{"formula": "PtAu", "sg": "P4/mmm", "xc": "DFT-LDA", "volume per atom [Å³ per atom]": 15.7}
{"formula": "tetragonal Ga₂InP₃", "sg": "I-4m2", "xc": "PBE+D3(BJ)", "volume per atom [Å³ per atom]": 22.1}
{"formula": "palladinite (PdO)", "xc": "PET-OMAD-S (machine-learned potential)", "volume per atom [Å³ per atom]": 12.3, "experiment": "volume = 12.23 Å³/atom (diffraction)"}
{"formula": "rock-salt CaTe", "xc": "DFT (PBEsol)", "volume per atom [Å³ per atom]": 31.2, "experiment": "volume = 31.93 Å³/atom (diffraction)"}
{"formula": "cubic PdAsS", "sg": "P2₁3", "xc": "PET-OMAD-S (machine-learned potential)", "volume per atom [Å³ per atom]": 17.4, "experiment": "volume = 17.56 Å³/atom (diffraction)"}
{"formula": "Ta", "sg": "Im-3m", "case": "at 12 GPa", "xc": "EAM (force field)", "volume per atom [Å³ per atom]": 17.1, "experiment": "Ta (Im-3m) at ambient pressure: volume = 18.06 Å³/atom (diffraction)"}
{"formula": "hexagonal AgBaSb", "sg": "P6₃/mmc", "xc": "optB88-vdW", "volume per atom [Å³ per atom]": 32.8, "experiment": "volume = 30.99 Å³/atom (diffraction)"}
{"formula": "tetragonal TcKSe₄", "sg": "I4₁/a", "xc": "DFT (r2SCAN)", "volume per atom [Å³ per atom]": 32.3}
{"formula": "cubic SnCuAg", "sg": "F-43m", "xc": "DFT (PBEsol)", "volume per atom [Å³ per atom]": 18.7}
{"formula": "2H-SnS2", "sg": "P-3m1", "xc": "r2SCAN+D3(BJ)", "volume per atom [Å³ per atom]": 22.9}
{"formula": "trigonal Zr₂TaC₂N", "sg": "P3m1", "xc": "DFT (PBEsol)", "volume per atom [Å³ per atom]": 11.9}
{"formula": "wurtzite ZnS", "sg": "P63mc", "xc": "PBE+rVV10L+U", "volume per atom [Å³ per atom]": 19.1, "experiment": "volume = 19.81 Å³/atom (diffraction)"}